Computed values

When rhombohedral ZrIBr (space group R-3m) is calculated with r²SCAN+rVV10, the net magnetic moment is 0.0 μB per atom.

We ran DFT (r2SCAN) on tetragonal NaK2OF (space group P4/nmm) and found that its net magnetic moment is 0.0 μB per atom.

We ran r²SCAN with independent particles and HSE06's gap, at 589 nm on trigonal LaAl2B3O9 (space group P321) (gap: HSE06, wavelength: 589, thickness: 500) and found that its refractive index at 589 nm is 1.74 and its birefringence at 589 nm is 0.040.

We ran DFT (PBE) on tetragonal GaHf5Sb2 (space group I4/mcm) and found that its calculated band gap is 0.0 eV.

When trigonal Zr2HfO5Te (space group P-3m1) is calculated with r²SCAN+rVV10, the formation energy is -3.3 eV per atom.

When monoclinic Mn2Rb3F9 (space group C2) is calculated with r²SCAN+U, the formation energy is -3.0 eV per atom.

When tetragonal VRb2Cl4 (space group I4/mmm) is calculated with r²SCAN+rVV10, the net magnetic moment is 0.0 μB per atom.

When orthorhombic B2O3 (space group Pbcn) (spin polarisation off) is calculated with DFT (r2SCAN), the volume is 7 Å³ per atom. When B2O3 (P3121) is measured, the volume is 9.05 Å³/atom (diffraction).

We ran DFT (r2SCAN) on L10 PdFe and found that its magnetisation μ0M in r2SCAN is 1.49 T.

When YGaAl (space group P-6m2) is calculated with DFT (PBE), the formation energy is -0.6 eV per atom.

We ran DFT (r2SCAN) on K2InH2(BH4) (space group P21/m) and found that its density is 2.00 g/cm³, its energy above competing phases is 36 meV/atom and its cohesive energy is 2.76 eV/atom.

We ran hybrid DFT (HSE06) on tetragonal Ba5Te3F4 (space group P4/mmm) and found that its calculated band gap is 2.2 eV.

We ran r²SCAN+rVV10 on BaSbO2(OH)3 (space group P-1) and found that its shear modulus is 21 GPa and its Young's modulus is 56 GPa.

We ran DFT (PBE) on NaMgSb (space group P4/nmm) and found that its volume is 28 Å³ per atom. Measurements on it find a volume of 27.57 Å³/atom (diffraction).

When cubic PdSr2Sb (space group Fm-3m) is calculated with DFT (r2SCAN), the net magnetic moment is 0.0 μB per atom.

When trigonal AlSiCN (space group P3m1) is calculated with DFT (r2SCAN), the bulk modulus is 217 GPa.

When tetragonal LaLi2BO4 (space group I-42m) is calculated with hybrid DFT (HSE06), the calculated least direct gap is 6.15 eV.

We ran DFT (r2SCAN) on Li2Y2Co15 (space group R-3m) and found that its formation energy is 0.0 eV per atom.

When tetragonal Co2AsO4F (space group I41/amd) is calculated with DFT (r2SCAN), the formation energy is -1.5 eV per atom.

When orthorhombic NaNO3 (space group Pnma) is calculated with r²SCAN+rVV10, the volume is 12 Å³ per atom. As measured, NaNO3 (R-3c) has a volume of 12.50 Å³/atom (diffraction).

We ran r²SCAN+U on tetragonal TiLiO2 (space group I41/a) and found that its largest atomic moment is 0.64 μB, its magnetisation is 0.00 T and its lead of parallel spins over the best other order is -21 meV per magnetic atom.

We ran DFT (r2SCAN) on cubic GaMnOs2 (space group Fm-3m) and found that its bulk modulus is 271 GPa.

We ran r²SCAN+rVV10 on tetragonal Cu2BaAs4 (space group I4/mmm) and found that its calculated band gap is 0.0 eV.

We ran a learned potential, which relaxed it where DFT didn't on monoclinic GeO2 (space group P2/m) and found that its volume, as a learned potential alone relaxes it is 10.95 Å³ per atom, its formation energy, as a learned potential alone relaxes it is -1.894 eV per atom and its energy above rivals, as a learned potential alone relaxes it is 112 meV per atom.

When hexagonal Al2Gd (space group P63/mmc) is calculated with DFT (PBE), the formation energy is -0.5 eV per atom.

We ran DFT (PBE) on cubic In7Pt3 (space group Im-3m) and found that its formation energy is -0.4 eV per atom.

We ran hybrid DFT (HSE06) on cubic CsH (space group Fd-3m) and found that its calculated band gap is 2.4 eV. In experiments on CsH (Fm-3m), the band gap is 4.4 eV (at zero pressure).

When orthorhombic RhNb (space group Pmma) is calculated with DFT (r2SCAN), the formation energy is -0.4 eV per atom.

When cubic MnCo2Se4 (space group Fd-3m) is calculated with DFT (r2SCAN), the net magnetic moment is 0.0 μB per atom.

When tetragonal Rb2O (space group P42/mnm) is calculated with GW (G0W0 from r²SCAN), the calculated band gap is 1.6 eV.

We ran a test of r²SCAN+U's magnetic order (no splitting calculated) on Mo3O5 (space group C2/c) and found that its mean altermagnetic splitting in HSE06 is 0.000 eV.

When monoclinic Mn2O3 (space group C2/c) is calculated with hybrid DFT (HSE06), the volume is 10 Å³ per atom. When Mn2O3 (Ia-3) is measured, the volume is 10.45 Å³/atom (diffraction).